1. MnFe2 (C2/m, no. 12), +3% uniaxial deformation along [010]: HSE06 calculated E_g 0.00 eV
2. Cd4SSe2Te (I-42m, no. 121): r2SCAN-L calculated E_g 0.90 eV
3. Ba2GeSe2S2 (P21/m): evGW0@PBEsol calculated E_g 3.27 eV
4. MgLaPd2 (R-3m): vdW-DF-cx calculated E_g 0.00 eV
5. 87R-SiC (R3m, no. 160), +1.6% (0001) biaxial strain: HSE06 calculated E_g 2.80 eV; vs lab value: unstrained SiC (phase not stated): band gap 3.0 eV (298 K)
6. NiPd5Si3 (I-4m2): r2SCAN+rVV10 calculated E_g 0.00 eV
7. AlNiTlF6 (P312, no. 149), +3.6% (0001) biaxial strain: HSE06 (remark: doubtful: two programs disagree under PBEsol) calculated E_g 5.56 eV
8. CdClI (P21/m, no. 11), +1.2% uniaxial deformation along [001]: HSE12 calculated E_g 3.74 eV
9. wurtzite-derived Mg2PN3, -2.4% uniaxial deformation along [010]: RS-DDH calculated E_g 5.89 eV; vs lab value: unstrained Mg2PN3 (Cmc21): band gap 5.3 eV (powder, N K-edge X-ray emission and absorption spectroscopy)
10. CrMoB2 (Amm2): r²SCAN calculated E_g 0.00 eV
11. Ce3Ni2B2N3 (I4/mmm), -0.5% biaxial strain in the (001) plane: HSE06 calculated E_g 0.00 eV
12. HfTiSnS6 (P3m1): LAK calculated E_g 0.91 eV
13. ScMg2N (R-3m, no. 166), same cell size and shape as Mg2InN: BEEF-vdW calculated E_g 0.00 eV
14. SnPSe (Pnna, no. 52): rev-vdW-DF2 calculated E_g 0.88 eV
15. Sc3AsSeS (Imm2, no. 44), -0.5% (001) biaxial strain: HSE12s calculated E_g 0.00 eV
16. CuSiBiS (R3m, no. 160): HSE06 calculated E_g 0.88 eV
17. B1 PbS: GW (G₀W₀@PBE) calculated E_g 0.76 eV; vs lab value: band gap 0.41 eV (powder, diffuse reflectance)
18. C8H7NS2 (P21, no. 4): HISS calculated E_g 2.81 eV
19. α-Bi2SeO5, [001], [100] shear strain component = +5.4%: vdW-DF-cx calculated E_g 2.84 eV
20. C4H20B4Cl2P2O6 (P-1, no. 2): SCAN calculated E_g 4.16 eV
21. CrPdSe4 (P2/m, no. 10): HSE06 calculated E_g 0.00 eV
22. C14H16N2O6 (P-1, no. 2): DD-r2SCANH calculated E_g 3.45 eV
23. ZnAg2SiO4 (I-4, no. 82): GGA-PBEsol calculated E_g 0.26 eV
24. Eu2STe (P4/mmm, no. 123), +2% uniaxial deformation along [100]: r²SCAN calculated E_g 0.00 eV